DFT results

[GGA-PBE] alpha-cristobalite GeO2 [P41212]: formation energy = -1.57 eV/atom; vs measured: GeO2 (phase not stated): formation enthalpy = -138.7 kcal/mol (crystalline)
[r2SCAN+D3(BJ)] AuPF4 [Cmmm]: density = 5.589 g/cm³, lattice constant a = 7.876 Å, lattice constant b = 8.673 Å, lattice constant c = 2.644 Å
[PET-MAD-S 1.6 (machine-learned potential)] InScAlN3 [P3m1]: bulk modulus = 156 GPa
[GGA-PBEsol] Cs5RbF6 [P-3m1] (remark: without LO-TO splitting): highest zone-center phonon frequency = 236 cm-1
[r²SCAN] BaSrTi2O6 [P4/mmm]: computed band gap = 2.22 eV; vs measured: Ba0.5Sr0.5TiO3 (alloy, Pm-3m): optical gap = 3.96 eV (film)
[GGA-PBE] ScGe2SbS5 [P3m1]: hole mass (harmonic mean over directions) = 1.248 m_e
[HSE06] Cd4SeSTe2 [Pm], (001) in-plane biaxial strain of +2.4%, no out-of-plane cell relaxation: computed band gap = 0.54 eV
[GGA-PBEsol] GaAl3P2As2 [Pm]: lattice constant a = 6.817 Å, lattice constant b = 3.938 Å, lattice constant c = 6.820 Å, density = 3.486 g/cm³, mean distance to the nearest neighbour = 2.390 Å, β of the conventional cell = 109.4 °
[r2SCAN+D3(BJ)-ATM] alpha-V2O5 [Pmmn], at 1 GPa (remark: without LO-TO splitting): highest zone-center phonon frequency = 1040 cm-1; vs measured: V2O5 (Pmmn) at ambient pressure: highest zone-centre phonon = 992 cm⁻¹ (Raman spectroscopy)
[r²SCAN] cubic K2SnCl6, under uniaxial strain of +1% in the [111] direction: energy relative to the unstrained cell = 0.133 meV/atom, uniaxial stress, positive in tension = 0.262 GPa
[GGA-PBE] HfCoNiSi2 [I-4m2], under uniaxial strain of +1.5% in the [001] direction: lattice constant a = 3.715 Å, lattice constant c = 9.841 Å, density = 8.616 g/cm³, mean distance to the nearest neighbour = 2.386 Å, shortest distance from Co to its first shell of neighbours = 2.264 Å, longest distance from Co to its first shell of neighbours = 2.264 Å
[GGA-PBEsol] InGaNAs [R3m]: formation energy = 0.21 eV/atom